Computed values

Compound; Symmetry; System; Method; Total magnetic moment per atom [μ_B/atom]; expt.
DyLi2Pb; Fm-3m; -; PBEsol+U; 1.02; -
UPtSn; P-62m; +0.5% uniaxial strain along [1-100]; LDA; 0.86; -
FeNi4PdSb; P4/mmm; at the lattice parameters of FePt4PdSb; optPBE-vdW; 0.00; -
MnCoGe; P63/mmc; -1.5% uniaxial strain along [11-20]; r2SCAN; 1.45; MnCoGe (hexagonal Ni2In-type, P63/mmc): saturation moment per atom = 0.9267 μB (literature measurement)